DFT results

At the DFT (PBE) level, Pt₈In₂Sb in No. 123 shows a calculated bandgap energy of 0.0 eV.
According to DFT (PBE), hexagonal GaP has a Hill shear modulus of 50.76 GPa, an isotropic Young's modulus in the Voigt–Reuss–Hill (VRH) scheme of 124.7 GPa, a C11 of 150.5 GPa, a C12 of 46.50 GPa and a C13 of 29.75 GPa. Measurements on GaP (F-43m) find a shear modulus of 55.3 GPa (isotropic average of measured elastic constants) and a Young's modulus of 142 GPa.
At the revPBE level, TlGaBi₂ in No. 123 (at 3 GPa) shows a V/N of 29 Å3/atom.
At the SevenNet-l3i5 (machine-learned potential) level, ordered GeS₀.₂₅Se₀.₇₅ in No. 123 shows a heat of formation of -0.2 eV/atom.
At the DFT (PBEsol) level, Zr₄AlGe in No. 187 shows a calculated density of 6.622 g/cm^3, a mean nearest-neighbour (NN) spacing of 2.817 Å, an a of 4.839 Å, a lattice parameter c of 5.744 Å and a mean distance between the germanium site and the 11 closest atoms of 2.996 Å.
At the DFT (PBEsol) level, RbCdSb in No. 129 (+2.4% biaxial strain in the (001) plane, other dimensions held) shows a lowest zone-center optical phonon frequency (negative if imaginary) of 40.43 cm^-1.
At the SevenNet-0 (machine-learned potential) level, TiAlO₃ in No. 194 shows an E − E(R32) of 180.8 meV/atom.
At the DFT (LDA) level, GaAl₂Sb₃ in No. 156 shows a C33 of 112.0 GPa and a C44 of 29.25 GPa.
According to optB88-vdW, MoSSe in No. 156 (on the lattice of HfSSe) (remark: doubtful) has a density of electronic states g(E) within roughly 0.2 eV on either side of the Fermi level of 0.730 states/eV per atom.
At the WC level, Zn₂CdGa₂GeO₈ in No. 8 (-1% uniaxial strain along [010]) shows a conduction-band effective mass of 0.15 m_e.
At the DFT (PBEsol) level, TaNb3N4 in Pmm2 (+4.5% biaxial strain in the (001) plane) shows an energy difference ΔE with respect to the unstrained lattice of 93.74 meV/atom and an avg. in-plane stress (+ = tension) of 29.52 GPa.
According to DFT (PBE), RuCoNiPdSi₈ in No. 160 has a calculated bandgap energy of 0.0 eV.
According to DFT (PBE), NaAu₂ in No. 227 (-0.5% biaxial strain in the (001) plane) has a lowest zone-center optical phonon frequency (negative if imaginary) of 54.87 cm^-1.
At the DFT (PBEsol) level, SnGeSi2O8 in Imm2 (+0.5% uniaxial strain along [010]) shows a hole effective mass (harmonic mean over directions) of 1.339 m_e, an energy difference ΔE with respect to the unstrained lattice of 0.248 meV/atom and a uniaxial stress (tension positive) of 2.063 GPa.
At the DFT (r2SCAN) level, BaSnZr₂O₆ in No. 25 (+1% biaxial strain in the (001) plane, other dimensions held) shows a mean nearest-neighbour (NN) spacing of 2.166 Å, a smallest first-neighbour distance of oxygen of 1.990 Å and a d_max from O to its first coordination shell of 2.386 Å.
According to MACE-MPA-0 (machine-learned potential), ordered Ge₀.₅Si₀.₅O₂ in No. 149 has an energy relative to the P63 ordering of -2.337 meV/atom.
At the DFT (r2SCAN) level, Ba₃P in No. 193 (remark: without LO-TO splitting) shows a highest Γ-point phonon frequency of 255 cm^-1.
According to HSE06@PBE, Ga₂S₂Te in No. 109 has a calculated bandgap energy of 2.9 eV.
At the DFT (r2SCAN) level, β-Li3PO4 in Pmn21 shows a conduction-band effective mass of 0.61 m_e.
At the DFT (PBEsol) level, Zr3GeO8 in I-42m (+2.4% biaxial strain in the (001) plane, other dimensions held) (remark: doubtful) shows an energy difference ΔE with respect to the unstrained lattice of 20.44 meV/atom.
According to DFT (PBE), Hg₂ZnTe₃ in No. 5 (+1% uniaxial strain along [100], other dimensions held) has an energy difference ΔE with respect to the unstrained lattice of 0.423 meV/atom and a uniaxial stress (tension positive) of 0.449 GPa.
At the DFT (PBEsol) level, TaW₇ in No. 12 (-0.75% biaxial strain in the (001) plane) shows a d_max from W to its first coordination shell of 2.762 Å and an out-of-plane strain normal to (001) of 0.673 %.
According to DFT (PBEsol), Fe₂CoPd in No. 166 (on the lattice of Fe2CoNi) (remark: doubtful) has a magnetization M of 1.5 μB/atom.
According to DFT (PBEsol), LaYAl₂O₆ in No. 155 has a conduction-band effective mass of 1.28 m_e.
At the DFT (r2SCAN) level, a sheet of TaWS4 shows a lowest zone-center optical phonon frequency (negative if imaginary) of 117.3 cm^-1.
According to DFT (PBEsol), BaPbTi₂O₆ in No. 38 (-1.5% biaxial strain in the (001) plane) has a V/N of 12 Å3/atom.
At the EAM (force field) level, FeCoNi₂ in No. 166 shows a C44 of 54.09 GPa, a ν_H of 0.327, an aggregate compressional wave velocity V_P of 5.295 km/s, a shear sound speed (polycrystalline) of 2.687 km/s and a Θ_D (elastic) of 401.8 K.
According to DFT (PBE), Ba3Zr2HfO9 in P-3m1 has a heat of formation of -3.3 eV/atom.
At the PBE+D3(BJ) level, CuSn₃O₄ in No. 42 (remark: doubtful) shows a conduction-band effective mass of 0.94 m_e.
At the CHGNet 0.3.0+D3(BJ) (machine-learned potential) level, a two-dimensional (2D) nanosheet of Al₄TeSe₂S (+3% biaxial strain in its plane) shows an avg. in-plane σ_2D (tension > 0) of 1.150 N/m.
At the DFT (r2SCAN) level, gamma′-Ni₃Al in No. 221 (at 16 GPa) shows a density of electronic states g(E) within roughly 0.2 eV on either side of the Fermi level of 0.549 states/eV per atom, a mean Fermi velocity ⟨v_F⟩ of 3.340 10⁵ m/s, a spin polarisation near the Fermi level of -61.58 % and a largest local spin magnetic moment μ_spin of 0.313 μ_B. When Ni3Al (cubic Cu3Au type (L1_2), Pm-3m) at ambient pressure is measured, the ordered moment is 0.075 μB (for Ni, magnetisation).
According to PET-MAD-S 1.6 (machine-learned potential), VSiC₂ in No. 156 has a C44 of 81.19 GPa, a ν_H of 0.284, an aggregate compressional wave velocity V_P of 9.495 km/s, a shear sound speed (polycrystalline) of 5.211 km/s and a Θ_D (elastic) of 779.5 K.